ordered MgS<sub>0.2</sub>Se<sub>0.8</sub> in Immm
functional: vdW-DF-cx
cell volume per atom: 20.3 Å3/atom

Fe<sub>2</sub>Pt<sub>3</sub>Co<sub>7</sub> in C2/m
functional: EAM (force field)
remark: without LO-TO splitting
highest Γ-point phonon frequency: 276 cm^-1

BeZnSeTe in Pmm2, -3% biaxial strain in the (010) plane, other dimensions held
functional: GW (G0W0 from HSE06)
theoretical E<sub>g</sub>: 2.51 eV

Eu2MgZnAl6 in C222, +3% biaxial strain in the (100) plane
functional: optB86b-vdW+U
remark: doubtful
density of electronic states g(E) within roughly 0.2 eV on either side of the Fermi level: 0.248 states/eV per atom

Zr<sub>2</sub>CoNi<sub>3</sub>Ge<sub>3</sub> in Amm2, +2% biaxial strain in the (001) plane
functional: optB88-vdW
density of electronic states g(E) within roughly 0.2 eV on either side of the Fermi level: 0.746 states/eV per atom

tetragonal Mo2B in I4/mcm, -1.5% biaxial strain in the (100) plane
functional: r2SCAN meta-GGA
cell volume per atom: 12.0 Å3/atom
observed: unstrained Mo2B (I4/mcm): volume = 12.15 Å³/atom (diffraction)

ZrPt8 in I4/mmm
functional: GFN1-xTB (tight binding)
cell volume per atom: 18.0 Å3/atom

GaAl<sub>6</sub>BN<sub>8</sub> in P3m1
functional: r2SCAN meta-GGA
theoretical smallest direct gap: 4.025 eV

ordered Ti<sub>2</sub>MnRh<sub>2</sub>AuAl<sub>1.5</sub>Ga<sub>0.5</sub> in Fmm2, +1.5% uniaxial strain along [010]
functional: DFT (PBEsol)
theoretical E<sub>g</sub>: 0.00 eV

Ru<sub>3</sub>Co<sub>2</sub>Rh<sub>3</sub> in Pmm2
functional: r2SCAN meta-GGA
net magnetization: 0.56 μB per atom

Al in R-3m, at 5 GPa
functional: DFT-LDA
remark: doubtful: it includes the strain energy of another functional's geometry
enthalpy difference with respect to bcc: -87.67 meV atom⁻¹

PtAu<sub>4</sub>Li<sub>4</sub> in I4/mmm
functional: DFT (PBEsol)
cell volume per atom: 15.0 Å3/atom

SnC<sub>2</sub>N<sub>4</sub> in Pn-3m
functional: DFT (PBEsol)
enthalpy of formation: 0.35 eV/atom

YSc4GaN6 in P3m1
functional: MACE-MPA-0 (machine-learned potential)
remark: without LO-TO splitting
highest Γ-point phonon frequency: 624 cm^-1

SbAlBr<sub>6</sub> in C2/m
functional: rev-vdW-DF2
CBM effective mass: 1.74 m_0

CoPt<sub>3</sub> in Cmmm
functional: DFT-LDA
enthalpy of formation: -0.01 eV/atom

Ag<sub>2</sub>SO<sub>3</sub> in P2<sub>1</sub>/c
functional: DFT-LDA
theoretical smallest direct gap: 2.187 eV
observed: optical gap = 3.31 eV (powder, UV-vis diffuse reflectance)

RbPbRhF<sub>6</sub> in F-43m, at 4 GPa
functional: r2SCAN meta-GGA
theoretical smallest direct gap: 2.551 eV

Ba<sub>3</sub>ZrTi<sub>2</sub>O<sub>9</sub> in Pmm2, +2% biaxial strain in the (010) plane
functional: MACE-MPA-0 (machine-learned potential)
cell volume per atom: 14.6 Å3/atom

Nb3Ag in Pm-3n
functional: PET-OMat-S (machine-learned potential)
polycrystalline shear modulus in the Voigt-Reuss-Hill approximation: 30.96 GPa
Young's modulus (Voigt–Reuss–Hill average): 86.99 GPa
elastic modulus C<sub>11</sub>: 264.0 GPa
elastic modulus C<sub>12</sub>: 96.28 GPa
elastic modulus C<sub>44</sub>: 13.48 GPa
Hill-averaged Poisson ratio: 0.405

TeSe in P1, +1% uniaxial strain along [100]
functional: rev-vdW-DF2
remark: doubtful: it relaxed to a cell whose proportions differ from the given one's by over 8%
energy difference ΔE with respect to the unstrained lattice: 0.200 meV atom⁻¹
σ (uniaxial, tension positive): 0.254 GPa

VWGe<sub>4</sub> in C2/m, -0.8% biaxial strain in the (100) plane
functional: vdW-DF2
density of electronic states g(E) within roughly 0.2 eV on either side of the Fermi level: 0.482 states/eV per atom
energy difference ΔE with respect to the unstrained lattice: 1.697 meV atom⁻¹
mean in-plane normal stress in the tension-positive convention: -2.146 GPa

Ni<sub>2</sub>AuCuIn<sub>8</sub> in P422, +1.5% shear strain between [001] and [110]
functional: r2SCAN+SOC
density of electronic states g(E) within roughly 0.4 eV on either side of the Fermi level: 0.404 states/eV per atom

VClBr<sub>3</sub> in Pmn2<sub>1</sub>, at 0.5 GPa
functional: r2SCAN+D3(BJ)
net magnetization: 0.20 μB per atom

chlorothiazide (C<sub>7</sub>H<sub>6</sub>ClN<sub>3</sub>O<sub>4</sub>S<sub>2</sub>) in P1, +1.5% biaxial strain in the (001) plane, other dimensions held
functional: DD-r2SCANH
theoretical smallest direct gap: 6.327 eV

Ca<sub>5</sub>Ga<sub>4</sub>Pb in P4/mmm
functional: r2SCAN+rVV10
density of electronic states g(E) within roughly 0.2 eV on either side of the Fermi level: 0.381 states/eV per atom

Pd<sub>4</sub>In<sub>3</sub>Sn<sub>2</sub>Sb in P3m1
functional: DFT-LDA
density of electronic states g(E) within roughly 0.2 eV on either side of the Fermi level: 0.358 states/eV per atom

VBAsO in P4/nmm
functional: DFT-LDA
remark: doubtful: it includes the strain energy of another functional's geometry
enthalpy of formation: -0.37 eV/atom

Fe2Pd5Ni2Si in P4/mmm
functional: PET-OMat-S (machine-learned potential)
elastic modulus C<sub>44</sub>: 81.75 GPa
Hill-averaged Poisson ratio: 0.339
isotropic aggregate V<sub>P</sub>: 4.887 km s⁻¹
v<sub>t</sub> (polycrystal): 2.410 km s⁻¹
Debye characteristic temperature from elastic data: 337.1 K

BiInOS<sub>2</sub> in P4/nmm
functional: PBEsol+D3
theoretical E<sub>g</sub>: 0.87 eV

cubic V<sub>3</sub>Si, +0.75% uniaxial strain along [111]
functional: vdW-DF2
cell volume per atom: 13.6 Å3/atom
observed: unstrained V3Si (Pm-3n): volume = 13.24 Å³/atom (diffraction)

Li<sub>2</sub>MgSi in F-43m
functional: AM05
cell volume per atom: 16.0 Å3/atom